DFT results

crystal  space group  system  method  remark  volume [Å³ per atom]  measured
GdCoGe3  Pmn21  -  HSE06  -  18  -
V2O5  I4/mmm  -  PET-OMat-S (machine-learned potential)  -  12  V2O5 (Pmmn): volume 12.91 Å³/atom (diffraction)
Ta3ZnN  #63  -  HISS  -  14  -
Mo3PtB4  #47  under uniaxial strain of +0.5% in the [100] direction  PET-OMat-S (machine-learned potential)  -  10  -
MnFe2Pt2Pd  #123  -  PET-OMat-S (machine-learned potential)  -  14  -
Kr (krypton)  #225  under an applied pressure of 4 GPa  r²SCAN+rVV10  -  32  -
Cu2ZnO4  #88  (001) biaxial strain, ε = -2.4%  PBEsol  -  9  -
Sn3S5Te  #157  -  vdW-DF-cx  -  25  -
Cu2HgAl2S5  #8  -  PBEsol  -  19  -
ordered CdS0.5Se0.25Te0.25  #156  under uniaxial strain of -1% in the [0001] direction  AM05  -  28  -
Mo2Cr3C2  #12  -  SevenNet-l3i5 (machine-learned potential)  -  11  -
C7H8N4S  #4  -  r²SCAN+D3(BJ)  doubtful: the cell isn't fully relaxed  10  volume 10.49 Å³/atom (296 K, diffraction)
Mg3S2Te  P-3m1  -2% uniaxial strain along [11-20]  PBEsol  -  20  -
La2Pt8NiPd  #191  -  r²SCAN+rVV10  -  18  -
hexagonal tantalum disilicide  -  -  PBEsol  -  14  volume 14.47 Å³/atom (diffraction)
Al3B4P5As2  #44  (010) biaxial strain, ε = -0.75%  PBEsol  -  15  -
C18H4Cl4As4S4  #2  -  rVV10  -  16  -
Cs6OSe2  #164  under an applied pressure of 0.5 GPa  HSE06  -  38  -
Cu2HgSnSSe3  #8  under uniaxial strain of -1.5% in the [001] direction  PET-OMat-S+D3(BJ) (machine-learned potential)  -  23  -
Ti2HfMoC4  #12  (001) biaxial strain, ε = -0.75%  HSE06  -  10  -
GaSeBr7  #7  under uniaxial strain of +1% in the [100] direction  SevenNet-l3i5+D3(BJ) (machine-learned potential)  -  34  unstrained GaSeBr7 (Pc): volume 33.69 Å³/atom (208 K, diffraction)
Ba2Pt2Au2BiAsSb2  #6  -  SOGGA11  -  25  -
BaNbO3  P63/mmc  -  r²SCAN  -  14  BaNbO3 (Pm-3m): volume 13.18 Å³/atom (diffraction)
LaIrSbO6  P-31c  -  r²SCAN  -  14  -
ordered Cd0.6Zn0.4Te0.8Se0.2  #8  under an applied pressure of 1.5 GPa  PBEsol  -  29  -
C6HF5O  Cc  -2% uniaxial strain along [100]  PET-OMat-S+D3(BJ) (machine-learned potential)  -  12  unstrained C6HF5O (Cc): volume 12.02 Å³/atom (292 K, diffraction)
AgCuAu2Sn2  #71  under uniaxial strain of +1% in the [100] direction  PBEsol  -  19  -
Ba6NiAg  P-31c  -  BEEF-vdW  -  52  -
ordered NbReS3.5Te0.5  #6  under uniaxial strain of +1.5% in the [010] direction  r²SCAN+D3(BJ)  -  19  -
Sn2SiGeO8  Pmma  -  SevenNet-0 (machine-learned potential)  -  11  -
C16H8F6O6S2  P-1  -  rVV10  -  11  volume 11.34 Å³/atom (100 K, diffraction)
Ga2AlAs3  #119  -  r²SCAN  -  23  -